We ran DFT-HSE06 on cubic strontium fluoride [Fm$\bar{3}$m] and found that its calculated energy gap is 8.78 eV. We ran DFT-PBE on Al5Co3Ni2 [Cmmm] and found that its density is 6.028 g cm⁻³, its average nearest-neighbor distance is 2.475 Å, its lattice parameter a is 4.082 Å, its b-axis lattice constant is 20.45 Å, its cell parameter along the c axis is 2.831 Å and its mean Al-site bond distance (CN = 12) is 2.609 Å. When the Sc-Ag compound ScAg$_{4}$ [I4/m] (pressurized to 8 GPa) is calculated with rSCAN, the total density of states (TDOS) at E$_{F}$ is 0.318 states/eV per atom. We ran DFT-PBE on zirconium ruthenium cobalt germanide (ZrRuCo$_{5}$Ge$_{6}$) [Cmm2] (-3% (010) biaxial strain) and found that its DOS near E$_{F}$ (about ±0.4 eV) is 0.693 states/eV per atom. When magnesium metagermanate [R32] is calculated with SCAN, the calculated direct gap E$_{g}$,dir is 3.336 eV. In the lab, MgGeO3 (Pbca) shows an optical gap of 5.68 eV (polycrystal, 295 K, diffuse reflectance). We ran DFT-PBE on RbK5NiBi5 [Pmmn] and found that its formation energy from the elements is -0.28 eV/atom. We ran DFT-PBE on scandium indium gallium nitride (Sc$_{2}$InGaN$_{4}$) [I4/mmm] (+1.5% (001) biaxial strain) and found that its average volume per atom is 11.7 Å³/atom. We ran PBE+U on the Eu-Fe-Al compound Eu$_{2}$FeAl$_{8}$ [P4/mmm] and found that its largest on-site spin moment is 6.670 Bohr magnetons. When CdBrI [P$\bar{4}$m2] (with the lattice vectors of HgBrI) is calculated with PBE+D3(BJ), the K$_{0}$ is 14 GPa. When MgO [Fm-3m] (+1.5% uniaxial strain along [110]) is calculated with DFT-PBE (remark: without LO-TO splitting), the maximum zone-center phonon frequency (no LO-TO splitting) is 390 cm^-1. Experimentally, unstrained MgO (rocksalt, Fm-3m) has a highest zone-centre phonon of 396 cm⁻¹ (single crystal, 300 K, infrared spectroscopic ellipsometry). When iron antimonate [F222] (+1.6% (100) biaxial strain) is calculated with DFT-PBE, the magnetization M is 0.00 μ_B/atom. When Zr2NC [R-3m] (on the lattice of Zr2NO) is calculated with DFT-PBE, the DOS near E$_{F}$ (about ±0.2 eV) is 0.242 states/eV per atom and the average Fermi velocity is 8.365 10⁵ m/s.